{"formula": "CdHgSSe", "sg": "P3m1", "xc": "DFT-LDA", "remark": "doubtful: so small a gap may close between the k-points", "calculated band gap [eV]": 0.03}
{"formula": "SrLa2Fe2O7", "sg": "I4mm", "xc": "r²SCAN", "largest spin moment on one atom [μB]": 3.970}
{"formula": "MnSnBi", "sg": "Fmmm", "xc": "MACE-MPA-0 (machine-learned potential)", "remark": "without LO-TO splitting", "highest zone-center phonon [cm-1]": 164}
{"formula": "Co2Pt3PdNi2", "sg": "Pmm2", "xc": "optB88-vdW", "magnetic moment [μB/atom]": 0.84}
{"formula": "Cd2SnSe2Te", "sg": "P3m1", "case": "at 1.5 GPa", "xc": "PET-MAD-S 1.6 (machine-learned potential)", "volume [Å³/atom]": 25.4}
{"formula": "W3Ge2Si4", "sg": "Cm", "xc": "r²SCAN", "shortest distance from Ge to its first shell of neighbours [Å]": 2.596, "longest distance from Ge to its first shell of neighbours [Å]": 2.685}
{"formula": "alpha-Sn", "sg": "Fd-3m", "xc": "MACE-MPA-0 (machine-learned potential)", "volume [Å³/atom]": 35.8, "measured": "volume 34.19 Å³/atom (diffraction)"}
{"formula": "ScAsO4", "sg": "I-4", "case": "on the lattice of ScPO4", "xc": "GGA-PBEsol", "remark": "without LO-TO splitting", "highest zone-center phonon [cm-1]": 940}
{"formula": "Sn2Co3", "sg": "R-3m", "case": "+4.5% biaxial strain in the (0001) plane, other dimensions held", "xc": "GGA-PBE", "remark": "doubtful", "energy relative to the unstrained cell [meV/atom]": 44.94, "mean in-plane stress, positive in tension [GPa]": 8.943}
{"formula": "V2ScSbO6", "sg": "R3", "xc": "PBE+U", "formation energy [eV/atom]": -2.54}
{"formula": "3R-TaS2", "sg": "R3m", "xc": "PBE+D3(BJ)", "density of states within about 0.2 eV of the Fermi level [states/eV per atom]": 0.735, "mean Fermi velocity [10⁵ m/s]": 2.768}
{"formula": "Co6NbTa", "sg": "P4/mmm", "xc": "DFT-LDA", "formation energy [eV/atom]": -0.31}
{"formula": "W2SeTe3", "sg": "P-3m1", "case": "at 4 GPa", "xc": "PBE+D3(BJ)", "volume [Å³/atom]": 21.5}
{"formula": "AlWN2", "sg": "P3m1", "case": "+1.2% biaxial strain in the (0001) plane", "xc": "AM05", "volume [Å³/atom]": 11.2}
{"formula": "In2AlAs3", "sg": "Cm", "case": "Cm order", "xc": "MACE-MPA-0 (machine-learned potential)", "formation energy [eV/atom]": -0.31}
{"formula": "2H-GaP", "xc": "GGA-PBEsol", "lowest optical phonon at the zone centre (negative if imaginary) [cm⁻¹]": 73.53}
{"formula": "TiSiO4", "sg": "P2", "xc": "AM05", "remark": "doubtful", "hole mass (harmonic mean over directions) [m_e]": 2.383}
{"formula": "Sn2TiSe6", "sg": "R-3", "case": "-1% biaxial strain in the (0001) plane", "xc": "vdW-DF2", "volume [Å³/atom]": 28.4}
{"formula": "GaScO3", "sg": "C2/m", "xc": "GGA-PBEsol", "mean distance from the Sc site to its 6 nearest neighbours [Å]": 2.126}
{"formula": "BiTi2ScO6", "sg": "R3", "case": "on the lattice of ScAl2BiO6", "xc": "GGA-PBEsol", "magnetic moment [μB/atom]": 0.15}
{"formula": "Sc2InAlN4", "sg": "C2/m", "xc": "GGA-PBEsol", "formation energy [eV/atom]": -1.50}
{"formula": "MoSeTe", "sg": "P3m1", "case": "+1.5% biaxial strain in the (0001) plane, other dimensions held", "xc": "PBE0@PBE", "calculated smallest direct gap [eV]": 1.739}
{"formula": "ZnCdSSe", "sg": "Pmm2", "xc": "DFT-LDA", "hole mass (harmonic mean over directions) [m_e]": 0.182}
{"formula": "HfGeTa2O8", "sg": "Pmm2", "xc": "r²SCAN+rVV10", "formation energy [eV/atom]": -2.74}